Crystal	Space group	measured	Method	Result
triclinic ZnFe7O8	P-1	-	r2SCAN+U	theoretical E_gap 1.35 eV
triclinic Y2Ti3MoO12	P-1	-	r²SCAN	ε∞ 5.65; lowest optical phonon frequency 78 1/cm; highest phonon frequency at Γ with the non-analytical term correction 909 1/cm
rhombohedral TlPN2	R32	-	r2SCAN+rVV10	E_form -0.25 eV atom⁻¹
hexagonal YCuSi	P6_3/mmc	volume = 18.49 Å³/atom (diffraction)	GGA-PBEsol	average volume per atom 18.0 Å³/atom
Pt2InBi	P-6m2	-	r²SCAN	r2SCAN square-wire resistivity ρ (w = 8 nm, T = 300 K) 19.7 μΩ·cm
SrSn2	Cmcm	-	r2SCAN+rVV10	E_form -0.47 eV atom⁻¹
rhombohedral BaSrTaSbO6	R3	-	the Bethe-Salpeter equation (on r2SCAN's bands)	lowest singlet exciton binding energy from the Bethe–Salpeter equation 0.385 eV; energy offset ΔE of the lowest optically bright exciton from the lowest singlet state 0.000 meV; total oscillator strength of the lowest bright exciton 1.42 per nm³; first bright exciton's oscillator strength in its most strongly absorbed polarisation 2.1 per nm³; E(S1) − E(T1) 528.4 meV
rhombohedral Pb6Bi	R-3m	-	r2SCAN+rVV10	E_form 0.03 eV atom⁻¹
monoclinic NbS2ICl	Cm	-	r2SCAN+rVV10	E_form -0.88 eV atom⁻¹
tetragonal BaFe2Se4	I4/m	-	r²SCAN	average volume per atom 26.1 Å³/atom
tetragonal YbAg4	I4/m	-	GGA-PBE	mass per unit volume 10.00 g/cc; signed distance to the hull of all other phases (positive above) 30 meV atom⁻¹; E_coh per atom 2.55 eV atom⁻¹; density of states at the Fermi level 0.66 per eV per atom
cubic GaP	-	density = 4.138 g/cm³ (zinc blende)	r2SCAN+D4	mass per unit volume 4.18 g/cc; signed distance to the hull of all other phases (positive above) -446 meV atom⁻¹